MnKFrF5 in #47 was studied in hybrid DFT (HSE06), where its mean atomic volume equals 20.5 Å³ per atom.

Within BEEF-vdW, VNb3 in #63 (-3% uniaxial deformation along [001]) is found to have a mean atomic volume of 16.9 Å³ per atom.

Within OFR2, A15 Nb3Si ((001) plane strained biaxially by -0.75%) is found to have a mean atomic volume of 16.1 Å³ per atom. As measured, unstrained Nb3Si (Pm-3m) has a volume of 18.79 Å³/atom (diffraction).

Within PET-MAD-S 1.6+D3(BJ) (machine-learned potential), CTe2 in #60 (under 1 GPa pressure) (remark: doubtful: it relaxed to a cell whose proportions differ from the given one's by over 8%) is found to have a mean atomic volume of 28.7 Å³ per atom.

Within SG4, La4Zn2Ga in R-3m is found to have a mean atomic volume of 27.3 Å³ per atom.

Ta3Sc in #225 was studied in SevenNet-l3i5 (machine-learned potential), where its mean atomic volume equals 19.0 Å³ per atom.

Within SCAN+rVV10, PdMnSeS3 in #8 (+1.6% uniaxial deformation along [010]) is found to have a mean atomic volume of 19.2 Å³ per atom.

Within DFT-PBEsol, Si5Ge6C in P3m1 is found to have a mean atomic volume of 19.9 Å³ per atom.

Ba2CaAu in Pmmn (-2.4% biaxial strain in the (100) plane) was studied in DFT (r2SCAN), where its mean atomic volume equals 43.6 Å³ per atom.

Within DFT-PBEsol, GaMg2BaO4F in #140 is found to have a mean atomic volume of 11.7 Å³ per atom.

ZnSi2O5 in #15 was studied in MACE-MPA-0 (machine-learned potential), where its mean atomic volume equals 10.2 Å³ per atom.

Within SevenNet-l3i5 (machine-learned potential), Ni4Pd3Pt in #139 is found to have a mean atomic volume of 13.4 Å³ per atom.

MgGaInO4 in #160 was studied in DFT-PBEsol, where its mean atomic volume equals 11.7 Å³ per atom.

Pb2ZrSnO6 in Pmm2 (+1% biaxial strain in the (001) plane) was studied in WC, where its mean atomic volume equals 14.5 Å³ per atom.

C15 Co2Nb in #227 (-3.6% uniaxial deformation along [111]) was studied in PET-MAD-S 1.6 (machine-learned potential), where its mean atomic volume equals 12.1 Å³ per atom. In experiments on unstrained Co2Nb (Fd-3m), the volume is 12.95 Å³/atom (diffraction).

Within MACE-MPA-0 (machine-learned potential), Al7Cu4Co in #35 (under 16 GPa pressure) is found to have a mean atomic volume of 12.7 Å³ per atom.

MnFeSn in Pnma was studied in hybrid DFT (HSE06) (remark: doubtful), where its mean atomic volume equals 17.1 Å³ per atom.

AlIrO4 in #109 was studied in DFT (LDA), where its mean atomic volume equals 9.5 Å³ per atom.

Within PET-MAD-S 1.6 (machine-learned potential), In4NAs3 in #25 is found to have a mean atomic volume of 24.5 Å³ per atom.

NiPtBi3 in P21/m (at 6 GPa) was studied in DFT-PBEsol, where its mean atomic volume equals 21.3 Å³ per atom.

Within r2SCAN+D3(BJ), C4H5N3Se in #2 is found to have a mean atomic volume of 10.9 Å³ per atom.

Sn2InPd3Sb6 in #148 was studied in DFT-PBEsol, where its mean atomic volume equals 24.1 Å³ per atom.

Within DFT-PBEsol, HgNi2Sc3 in #123 is found to have a mean atomic volume of 17.0 Å³ per atom.

Zn5MgSe2Te4 in #156 (+2.25% uniaxial deformation along [1-100]) was studied in DFT (r2SCAN), where its mean atomic volume equals 27.6 Å³ per atom.